DFT results

Crystal, Space group, System, Functional, Remark, Result, expt.
dhcp Pd, P63/mmc, -0.8% uniaxial strain along [11-20], GFN1-xTB (tight binding), -, volume 16 Å³/atom, unstrained Pd (Fm-3m): volume = 14.71 Å³/atom (diffraction)
MnFePtGa, No. 216, -, PBEsol, -, density of states within about 0.2 eV of the Fermi level 0.665 states/eV per atom; mean Fermi velocity 1.823 10⁵ m/s; spin polarisation near the Fermi level 71.28 %; shear modulus (Hill average) 64.13 GPa; Young's modulus (Hill average) 174.9 GPa; elastic constant C11 245.5 GPa, -
Ga₃P₂As, No. 31, -, LDA, -, volume 21 Å³/atom, -
BaRh₂O₆, No. 162, -, HSE06, -, volume 15 Å³/atom, -
Cs₂Cd₂SSe₂, No. 12, +2% biaxial strain in the (100) plane, evGW@r2SCAN, -, calculated smallest direct gap 2.976 eV, -
Al₈Ge, No. 139, -, OFR2, -, density of states within about 0.2 eV of the Fermi level 0.398 states/eV per atom, -
CaPdAlGe, No. 160, -, r2SCAN, -, formation energy -0.7 eV/atom, -
TaNi₅, No. 189, on the lattice of VNi5, PET-OMat-S (machine-learned potential), without LO-TO splitting, highest zone-center phonon 325 cm-1, -
CuNbO₃, No. 12, -, r2SCAN, -, volume 14 Å³/atom, volume = 13.54 Å³/atom (diffraction)
Mg₃Cd₃Se₅Te, No. 156, -, vdW-DF2, -, lowest optical phonon at the zone centre (negative if imaginary) 21.42 cm⁻¹, -
LiRh₂Ga, No. 225, on the lattice of LiRh2Al, PBEsol+DMFT, -, largest lasting moment of a d shell in the paramagnet 0.076 μB; largest instantaneous moment of a d shell 1.141 μB; mass enhancement of the quasiparticles 1.142, -
MgZn₆S₇, No. 160, -, r2SCAN, without LO-TO splitting, highest zone-center phonon 409 cm-1, -